Calculated properties

PbB2SiO6 in R-3, #148, lattice parameters set to PbB2GeO6 values by GGA-PBEsol (remark: without LO-TO splitting) => highest optical phonon frequency at Γ 1183 cm^-1
NiAs-type IrSn, under biaxial strain of +1.5% in the (11-20) plane, other dimensions fixed by SOGGA (remark: without LO-TO splitting) => highest optical phonon frequency at Γ 168 cm^-1
SrAlO3 in Pm-3m, #221 by HSE (remark: without LO-TO splitting) => highest optical phonon frequency at Γ 625 cm^-1
Ti2TaW5 in C2/m, #12, biaxially strained by +4.5% in the (001) plane by EAM (force field) (remark: without LO-TO splitting) => highest optical phonon frequency at Γ 285 cm^-1
1T-tin diselenide, [11-20]–[1-100] shear strain: +1.5% by r²SCAN+D3(BJ) (remark: without LO-TO splitting) => highest optical phonon frequency at Γ 251 cm^-1
ScAt3 in Cmcm, #63 by rVV10 (remark: without LO-TO splitting) => highest optical phonon frequency at Γ 208 cm^-1
Ba4Hf3SnO12 in P4/mmm, #123 by GGA-PBEsol (remark: without LO-TO splitting) => highest optical phonon frequency at Γ 733 cm^-1
NiHf in P2_1/m, #11 by BEEF-vdW (remark: without LO-TO splitting) => highest optical phonon frequency at Γ 219 cm^-1
In2AlP2As in I-4m2, #119, biaxially strained by -1.6% in the (001) plane by GGA-PBEsol (remark: without LO-TO splitting) => highest optical phonon frequency at Γ 404 cm^-1
Mg2NbPd3 in P4/mmm by N12 (remark: without LO-TO splitting) => highest optical phonon frequency at Γ 303 cm^-1
Pt2AuCu in P4/mmm, #123 by GGA-PBEsol (remark: without LO-TO splitting) => highest optical phonon frequency at Γ 197 cm^-1
LiOsF6 in R-3, #148 by GGA-PBEsol (remark: without LO-TO splitting) => highest optical phonon frequency at Γ 681 cm^-1
CaZrN2 in R-3m, at 8 GPa by WC (remark: without LO-TO splitting) => highest optical phonon frequency at Γ 632 cm^-1
RhCo3Zn4 in P4/mmm, #123, lattice parameters set to RhPt3Zn4 values by GGA-PBEsol (remark: without LO-TO splitting) => highest optical phonon frequency at Γ 202 cm^-1
Na2In2S3Se in C2, #5, lattice parameters set to Ag2In2S3Se values by HSE (remark: without LO-TO splitting) => highest optical phonon frequency at Γ 353 cm^-1
TiPt2Se5Te in Cm, on the lattice of ZrPt2Se5Te by r²SCAN+D3(BJ) (remark: without LO-TO splitting) => highest optical phonon frequency at Γ 296 cm^-1
inverse perovskite Sr3PbO, biaxially strained by +2% in the (110) plane by PBEsol+D3(BJ) (remark: without LO-TO splitting) => highest optical phonon frequency at Γ 259 cm^-1
TeSe2 in C2 by optB88-vdW (remark: doubtful: it relaxed to a cell whose proportions differ from the given one's by over 8%; without LO-TO splitting) => highest optical phonon frequency at Γ 175 cm^-1
SrGe4O9 in C2, #5 by HISS (remark: without LO-TO splitting) => highest optical phonon frequency at Γ 952 cm^-1
2H-copper aluminum oxide by GGA-PBEsol (remark: without LO-TO splitting) => highest optical phonon frequency at Γ 835 cm^-1; vs experimental value: CuAlO2 (delafossite, R-3m): highest zone-centre phonon = 767 cm⁻¹ (powder, Raman spectroscopy)
AgCuZnSiSe4 in I-4, #82, biaxially strained by -1% in the (100) plane by GGA-PBEsol (remark: without LO-TO splitting) => highest optical phonon frequency at Γ 393 cm^-1
Rh4Ni in I4/m, #87, P = 10 GPa by HSE03 (remark: without LO-TO splitting) => highest optical phonon frequency at Γ 247 cm^-1
K2LaYO4 in P2/m, #10, [010]–[001] shear strain: +3.38% by GGA-PBEsol (remark: without LO-TO splitting) => highest optical phonon frequency at Γ 480 cm^-1
Rh2CuGa in Fm-3m by r²SCAN (remark: without LO-TO splitting) => highest optical phonon frequency at Γ 233 cm^-1